When orthorhombic YAu₂ [Cmcm] is calculated with DFT (r2SCAN), the E_f is -0.84 eV per atom. Measurements on YAu2 (I4/mmm) find a formation enthalpy of -253.8 kJ/mol (high-temperature direct synthesis calorimetry). We ran r²SCAN+rVV10 on orthorhombic Ba₂AuBi₃ [Pmm2] and found that its E_f is -0.77 eV per atom. We ran DFT (r2SCAN) on tetragonal La₂ScAg₃ [P4/mmm] and found that its E_f is -0.24 eV per atom. We ran DFT (r2SCAN) on tetragonal VRu₂Rh [P4/mmm] and found that its E_f is -0.21 eV per atom.